{"formula": "YSc3As4", "sg": "R-3m", "xc": "PET-OMAD-S (machine-learned potential)", "remark": "without LO-TO splitting", "highest Γ-point phonon frequency [1/cm]": 278}
{"formula": "Cd₄S₃Se", "sg": "P3m1, #156", "xc": "GGA-PBEsol", "remark": "without LO-TO splitting", "highest Γ-point phonon frequency [1/cm]": 292}
{"formula": "Sn2PbSi", "sg": "P21/m", "xc": "r²SCAN", "remark": "without LO-TO splitting", "highest Γ-point phonon frequency [1/cm]": 327}
{"formula": "InGaAlP₃", "sg": "Imm2, #44", "case": "+3% equibiaxial strain in (001)", "xc": "GGA-PBEsol", "remark": "without LO-TO splitting", "highest Γ-point phonon frequency [1/cm]": 404}
{"formula": "wurtzite MgO", "sg": "P6₃mc, #186", "xc": "rigid-ion Morse (force field)", "remark": "without LO-TO splitting", "highest Γ-point phonon frequency [1/cm]": 611, "experiment": "MgO (rocksalt, Fm-3m): highest zone-centre phonon 396 cm⁻¹ (single crystal, 300 K, infrared spectroscopic ellipsometry)"}
{"formula": "Be₂RuPt", "sg": "P4/mmm, #123", "xc": "PW91", "remark": "without LO-TO splitting", "highest Γ-point phonon frequency [1/cm]": 471}
{"formula": "Ga₅AlP₃As₃", "sg": "Pmm2, #25", "xc": "GGA-PBEsol", "remark": "without LO-TO splitting", "highest Γ-point phonon frequency [1/cm]": 396}
{"formula": "PbSrTi₂O₆", "sg": "I-42m, #121", "xc": "MACE-MPA-0 (machine-learned potential)", "remark": "without LO-TO splitting", "highest Γ-point phonon frequency [1/cm]": 773}
{"formula": "InAuSb₂", "sg": "P3m1, #156", "xc": "SevenNet-l3i5 (machine-learned potential)", "remark": "doubtful: it relaxed to a cell whose proportions differ from the given one's by over 8%; without LO-TO splitting", "highest Γ-point phonon frequency [1/cm]": 161}
{"formula": "β-Zr₂N₂S", "case": "+0.75% shear, axes [1-100] and [11-20]", "xc": "LDA", "remark": "without LO-TO splitting", "highest Γ-point phonon frequency [1/cm]": 642}
{"formula": "TiS₂", "sg": "P-3m1, #164", "case": "ε_biax = +3% in the (0001) plane, all other strains zero", "xc": "PBE+D3(BJ)", "remark": "without LO-TO splitting", "highest Γ-point phonon frequency [1/cm]": 352}
{"formula": "TiLuAl2O6", "sg": "P4/mmm", "xc": "SevenNet-0 (machine-learned potential)", "remark": "without LO-TO splitting", "highest Γ-point phonon frequency [1/cm]": 914}